DFT results

With r2SCAN+SOC, we obtain for Ga$_2$In$_5$P$_6$As (space group R3m, rhombohedral) a theoretical largest energy gap near the Fermi level of 0.455 eV and a theoretical HOMO-LUMO energy gap ΔE$_{HL}$ of 0.455 eV. With HSE06 hybrid DFT, we obtain for the V$_\text{Se}$[0] defect (next to 1 Cd and 3 Hg) in HgCdSSe (space group Cm, monoclinic) (32-atom cell) a theoretical largest energy gap near the Fermi level of 1.500 eV and a theoretical HOMO-LUMO energy gap ΔE$_{HL}$ of 1.500 eV. With HSE06 hybrid DFT, we obtain for the Sn$_\text{Pb}$ defect (next to 2 Se and 4 Te) in Cd$_3$Pb$_4$SeTe$_6$ (space group C2/m, monoclinic) (8.33% Sn) a theoretical largest energy gap near the Fermi level of 0.357 eV and a theoretical HOMO-LUMO energy gap ΔE$_{HL}$ of 0.357 eV. Calculations on the V$_\text{Ag}$[0] defect in AuAgRb$_2$H$_6$ (space group I4/mmm, tetragonal) (40-atom cell) with HSE06 hybrid DFT (remark: doubtful: the run may have ended in a false, metastable or unconverged electronic or spin state) yield a theoretical largest energy gap near the Fermi level of 1.254 eV, a theoretical HOMO-LUMO energy gap ΔE$_{HL}$ of 1.014 eV and a maximum local spin moment of 0.124 μB. Calculations on Ag2HgSnSe2Te2 (space group C2) with SCAN0 yield a theoretical largest energy gap near the Fermi level of 1.023 eV and a theoretical HOMO-LUMO energy gap ΔE$_{HL}$ of 1.023 eV. Calculations on B20 ruthenium monosilicide with HSE06 hybrid DFT yield a theoretical largest energy gap near the Fermi level of 0.756 eV and a theoretical HOMO-LUMO energy gap ΔE$_{HL}$ of 0.756 eV. Experiment gives it a band gap of 0.26 eV (electrical transport). With HSE06 hybrid DFT, we obtain for B4PAsSb2 (space group R3m) a theoretical largest energy gap near the Fermi level of 1.149 eV and a theoretical HOMO-LUMO energy gap ΔE$_{HL}$ of 1.149 eV. With HISS, we obtain for the Se$_\text{Mg}$ defect (site 2 of 2) in Mg$_3$V$_2$O$_8$ (magnesium orthovanadate) (space group Cmce, orthorhombic) (1 in 6) a theoretical largest energy gap near the Fermi level of 2.669 eV and a theoretical HOMO-LUMO energy gap ΔE$_{HL}$ of 2.669 eV. In the lab, undoped Mg3V2O8 (Cmce) shows an optical gap of 3.85 eV (fundamental absorption boundary, optical absorption). With TASK, we obtain for the K$_\text{Cs}$ defect (18-fold site) in Fe$_2$Cs$_6$O$_5$ (space group Cm, monoclinic) (1 in 12) a theoretical largest energy gap near the Fermi level of 2.570 eV and a theoretical HOMO-LUMO energy gap ΔE$_{HL}$ of 2.570 eV. With r2SCAN+SOC, we obtain for the Zn$_\text{Mg}$ defect in Mg$_2$C$_3$ (magnesium sesquicarbide) (space group C2/m, monoclinic) (1 in 24) a theoretical largest energy gap near the Fermi level of 1.896 eV and a theoretical HOMO-LUMO energy gap ΔE$_{HL}$ of 1.896 eV. Calculations on La substituting for Nb in KNbO3 (space group Pm) (1 in 6) with DFT-LDA yield a theoretical largest energy gap near the Fermi level of 2.539 eV and a theoretical HOMO-LUMO energy gap ΔE$_{HL}$ of 0.000 eV. With DFT (PBEsol), we obtain for a neutral F vacancy (site 3 of 3) in a sheet of Sn2HfF8 (33-atom cell) a theoretical largest energy gap near the Fermi level of 2.402 eV and a theoretical HOMO-LUMO energy gap ΔE$_{HL}$ of 0.845 eV. Calculations on the V$_\text{As}$[0] defect (site 4 of 5) in Al$_7$P$_2$As$_5$ (space group Cm, monoclinic) (42-atom cell) with HSE06 hybrid DFT yield a theoretical largest energy gap near the Fermi level of 0.860 eV, a theoretical HOMO-LUMO energy gap ΔE$_{HL}$ of 0.635 eV, a net spin magnetisation per cell of 1 μB and a maximum local spin moment of 0.091 μB. With HSE06 hybrid DFT, we obtain for the Se$_\text{S}$ defect (next to 1 Li) in ThLi$_2$K$_2$S$_4$ (space group C2/m, monoclinic) (1 in 16) a theoretical largest energy gap near the Fermi level of 3.461 eV and a theoretical HOMO-LUMO energy gap ΔE$_{HL}$ of 3.461 eV. Calculations on the S$_\text{O}$ defect in SrLu$_2$O$_4$ (strontium lutetium oxide) (space group I4$_1$/amd, tetragonal) (1 in 16) with HSE06 hybrid DFT yield a theoretical largest energy gap near the Fermi level of 4.447 eV and a theoretical HOMO-LUMO energy gap ΔE$_{HL}$ of 4.447 eV. With HSE06 hybrid DFT, we obtain for W substituting for Hf in HfO2 (space group P42/nmc) (6.25% W) a theoretical largest energy gap near the Fermi level of 3.143 eV, a theoretical HOMO-LUMO energy gap ΔE$_{HL}$ of 3.143 eV, a net spin magnetisation per cell of 2 μB and a maximum local spin moment of 1.149 μB. Measurements on undoped HfO2 (phase not stated) find a band gap of 5.68 eV. With HSE06 hybrid DFT, we obtain for the Pt$_\text{Te}$ defect (6-fold site) in Te$_4$O$_9$ (space group R$\bar{3}$, rhombohedral) (1 in 8) a theoretical largest energy gap near the Fermi level of 2.331 eV, a theoretical HOMO-LUMO energy gap ΔE$_{HL}$ of 0.603 eV, a net spin magnetisation per cell of 2 μB and a maximum local spin moment of 0.566 μB. Calculations on the Ga$_\text{Al}$ defect in Al$_2$SrP$_2$ (space group P6$_3$/mmc, hexagonal) (1 in 12) with HSE06 hybrid DFT (remark: doubtful) yield a theoretical largest energy gap near the Fermi level of 0.647 eV. With PBEsol+D3(BJ), we obtain for Ge substituting for P in RbZnP (space group P-6m2) (1 in 12) a theoretical largest energy gap near the Fermi level of 0.487 eV and a theoretical HOMO-LUMO energy gap ΔE$_{HL}$ of 0.000 eV. Calculations on a nanosheet of MgPSe$_3$ with HSE06 hybrid DFT yield a theoretical largest energy gap near the Fermi level of 3.060 eV and a theoretical HOMO-LUMO energy gap ΔE$_{HL}$ of 3.060 eV. With HSE06 hybrid DFT, we obtain for the V$_\text{Sr}$[0] defect (next to 2 S and 4 Se) in ordered SrS$_{0.25}$Se$_{0.75}$ (space group P2/c, monoclinic) (32-atom cell) (remark: doubtful: the moment doesn't fit the electron count, so bands are partly filled on this k-mesh) a theoretical largest energy gap near the Fermi level of 2.963 eV, a theoretical HOMO-LUMO energy gap ΔE$_{HL}$ of 0.000 eV, a net spin magnetisation per cell of 0.500 μB and a maximum local spin moment of 0.281 μB. Calculations on the Eu$_\text{Ba}$ defect (10-fold site) in BaHBr$_2$ (space group P2/m, monoclinic) (1 in 8) with B3PW91 (remark: doubtful) yield a theoretical largest energy gap near the Fermi level of 3.803 eV. Calculations on Ga$_4$NP$_2$As (space group P$\bar{4}$m2, tetragonal) with r2SCAN+D4 yield a theoretical largest energy gap near the Fermi level of 0.681 eV and a theoretical HOMO-LUMO energy gap ΔE$_{HL}$ of 0.681 eV. Calculations on the V$_\text{S}$[0] defect (site 1 of 5) in Pt$_2$Sn$_2$S$_7$Te (space group Cm, monoclinic) (24-atom cell) with HSE06 hybrid DFT yield a theoretical largest energy gap near the Fermi level of 0.955 eV and a theoretical HOMO-LUMO energy gap ΔE$_{HL}$ of 0.955 eV.